{"formula": "Ge2As2Te5", "sg": "P-3m1", "case": "uniaxial strain ∥ [11-20]: +0.75%", "xc": "rev-vdW-DF2", "volume per atom [Å3/atom]": 27.7}
{"formula": "Ca2SrP2O8", "sg": "R-3m", "case": "uniaxial strain ∥ [0001]: +1.2%", "xc": "r2SCAN meta-GGA", "volume per atom [Å3/atom]": 11.9}
{"formula": "La2RuAlO6", "sg": "Fm-3m", "xc": "r2SCAN meta-GGA", "volume per atom [Å3/atom]": 11.6}
{"formula": "Pb2TiSnO6", "sg": "Pmm2", "case": "(100) in-plane biaxial strain of +2%", "xc": "DFT (PBEsol)", "volume per atom [Å3/atom]": 13.5}
{"formula": "delta1-MoN", "case": "(10-10) in-plane biaxial strain of -2%", "xc": "SevenNet-0 (machine-learned potential)", "volume per atom [Å3/atom]": 10.1, "measured": "unstrained MoN (P63mc): volume 10.01 Å³/atom (diffraction)"}
{"formula": "K4PCl", "sg": "R-3m", "xc": "r2SCAN meta-GGA", "volume per atom [Å3/atom]": 38.0}
{"formula": "α-GeS", "xc": "rev-vdW-DF2", "volume per atom [Å3/atom]": 20.9, "measured": "volume 20.48 Å³/atom (diffraction)"}
{"formula": "SnGeSeTe", "sg": "Pm", "case": "uniaxial strain ∥ [010]: +1.6%", "xc": "rev-vdW-DF2", "volume per atom [Å3/atom]": 28.0}
{"formula": "AgAl", "sg": "P-6m2", "case": "(0001) in-plane biaxial strain of -2%", "xc": "SevenNet-0 (machine-learned potential)", "volume per atom [Å3/atom]": 16.7, "measured": "unstrained AgAl (R-3m): volume 17.18 Å³/atom (diffraction)"}
{"formula": "ordered W0.25Mo0.75S2", "sg": "Pmm2", "case": "(010) in-plane biaxial strain of +3%", "xc": "r²SCAN+rVV10", "volume per atom [Å3/atom]": 18.9}
{"formula": "rock salt RbCl", "sg": "Fm-3m", "case": "at 3 GPa", "xc": "MACE-MPA-0 (machine-learned potential)", "volume per atom [Å3/atom]": 32.2, "measured": "RbCl (Fm-3m) at ambient pressure: volume 35.63 Å³/atom (diffraction)"}
{"formula": "ordered PbS0.9Se0.1", "sg": "C2/m", "case": "uniaxial strain ∥ [001]: +1.5%", "xc": "PET-OMAD-S (machine-learned potential)", "volume per atom [Å3/atom]": 26.1}
{"formula": "ScZnInO4", "sg": "R3m", "case": "+2.25% biaxial strain in the (11-20) plane", "xc": "MACE-MPA-0 (machine-learned potential)", "volume per atom [Å3/atom]": 13.4}
{"formula": "Heusler MnCo2Si", "sg": "Fm-3m", "case": "at 5 GPa", "xc": "MACE-MPA-0 (machine-learned potential)", "volume per atom [Å3/atom]": 10.7, "measured": "MnCo2Si (Fm-3m) at ambient pressure: volume 11.09 Å³/atom (diffraction)"}
{"formula": "Na2O", "sg": "Pn-3m", "xc": "PET-OMAD-S (machine-learned potential)", "volume per atom [Å3/atom]": 20.8, "measured": "Na2O (Fm-3m): volume 14.25 Å³/atom (diffraction)"}
{"formula": "V2TaTiC4", "sg": "C2/m", "xc": "PET-OMat-S (machine-learned potential)", "volume per atom [Å3/atom]": 9.9}